Within PBEsol, Ti3Pb (P63/mmc) (+3.6% biaxial strain in the (0001) plane) is found to have a density of states within about 0.2 eV of the Fermi energy of 1.296 states/eV per atom, a ΔE vs. the undeformed cell of 25.80 meV atom⁻¹ and an average in-plane stress (tensile positive) of 6.011 GPa.
ordered WS1.5Se0.5 (P3m1) (at 3 GPa) was studied in PBE+D3(BJ), where its cell parameter a equals 3.158 Å, its c-axis lattice parameter equals 11.93 Å, its crystallographic density D_x equals 8.745 g/cc, its mean NN distance equals 2.420 Å, its shortest W–X distance (X in the first shell) equals 2.396 Å and its largest W–ligand distance in the first coordination shell equals 2.518 Å.
Within PBE, PbSi2Ge3 (I-4m2) (I-4m2 order) is found to have an atomic volume of 25.3 Å³ per atom.
Ti3VO8 (Cmmm) (started as Cmmm (form 1)) was studied in PBEsol, where its magnetization M equals 0.08 μ_B/atom.
paraelectric LiNbO3 (+0.5% biaxial strain in the (0001) plane) was studied in PET-MAD-S 1.6 (machine-learned potential), where its atomic volume equals 10.7 Å³ per atom. As measured, unstrained LiNbO3 (R-3c) has a volume of 10.29 Å³/atom (diffraction).
GaN (at 1.5 GPa) was studied in GW (G0W0 from PBE), where its calculated VBM–CBM gap equals 2.52 eV. Experimentally, GaN (P63mc) at ambient pressure has a band gap of 3.44 eV (direct).
Within PBEsol, Hf3ZrO8 (I-42m) is found to have a cell parameter a of 5.052 Å, a c-axis lattice parameter of 10.29 Å, a crystallographic density D_x of 9.541 g/cc, a mean NN distance of 2.070 Å, a shortest O–X distance (X in the first shell) of 2.062 Å and a largest O–ligand distance in the first coordination shell of 2.582 Å.
Within HSE06@PBE, Cs2SiP2 (Ibam) (-1% uniaxial strain along [010]) is found to have a calculated minimum direct band gap of 2.344 eV.
Ru2NbVN4 (Cm) was studied in PBE, where its density of states within about 0.2 eV of the Fermi energy equals 0.524 states/eV per atom.
Within r2SCAN, Hf2TaC3 (C2/m) (C2/m order with 44% unlike pairs) is found to have a formation energy from the elements of -1.07 eV atom⁻¹.
Within r2SCAN, Na2LaYO4 (C2/m) (-2% uniaxial strain along [100]) is found to have a cell parameter a of 10.96 Å, a b-axis lattice constant of 3.517 Å, a c-axis lattice parameter of 6.181 Å, a crystallographic density D_x of 4.771 g/cc, a mean NN distance of 2.351 Å and a shortest La–X distance (X in the first shell) of 2.411 Å.
tetrataenite (NiFe) (-0.5% biaxial strain in the (001) plane) was studied in r2SCAN, where its density of states within about 0.2 eV of the Fermi energy equals 0.580 states/eV per atom, its mean Fermi velocity ⟨v_F⟩ equals 5.402 10⁵ m/s, its spin polarization near the Fermi level equals -55.94 %, its largest local magnetic moment (spin contribution) equals 2.902 μB, its ΔE vs. the undeformed cell equals 0.376 meV atom⁻¹ and its average in-plane stress (tensile positive) equals -1.523 GPa. Measurements on unstrained Fe0.5Ni0.5 (alloy, Fm-3m) find an ordered moment of 2.6 μB (for Fe, neutron diffraction and magnetometry).
A 2D sheet of HfSTe was studied in LDA, where its work function equals 4.94 eV.
Within PBEsol, B2 YZn (Pm-3m) is found to have an incompressibility of 66 GPa. In the lab, YZn (Pm-3m) shows a bulk modulus of 64.2 GPa (single crystal, from single-crystal elastic constants).
Within LDA (VWN), EuCo2Si2 (I4/mmm) (-2% biaxial strain in the (001) plane) is found to have a largest local magnetic moment (spin contribution) of 6.535 μB.
Sr2AlSbO6 (Fm-3m) was studied in PBE, where its ε(0) equals 20.8.
Within PET-MAD-S 1.6 (machine-learned potential), GaB6As5Sb2 (R3m) is found to have an incompressibility of 110 GPa.
V3GeTe5Se (Fmm2) (+4.5% shear strain between [010] and [001]) was studied in PBE, where its mean NN distance equals 2.699 Å, its shortest Ge–X distance (X in the first shell) equals 2.702 Å and its largest Ge–ligand distance in the first coordination shell equals 3.032 Å.
ordered AlSe0.5S0.5 (P-6m2) was studied in PBE+D3(BJ) (remark: doubtful), where its c-axis lattice parameter equals 15.99 Å.
ordered Sn0.2Ge0.1Si0.7 (R3m) (-3% biaxial strain in the (0001) plane) was studied in r2SCAN, where its (0001) out-of-plane strain equals 1.432 %.
Within PBE, B1 CaS (-1.5% biaxial strain in the (001) plane) (remark: doubtful) is found to have a CBM effective mass of 0.42 m0.
Within HSE06, SnGe2O6 (C222) (at 4 GPa) is found to have a calculated VBM–CBM gap of 4.66 eV.
ordered ZnS0.5Se0.5 (P-4m2) was studied in WC, where its calculated minimum direct band gap equals 1.524 eV.
CaF2 (Fm-3m) was studied in LDA (remark: without LO-TO splitting), where its highest optical phonon frequency at Γ equals 339 cm⁻¹. Experiment gives it a highest zone-centre phonon of 323 cm⁻¹ (fluorite, single crystal, 300 K, Raman spectroscopy).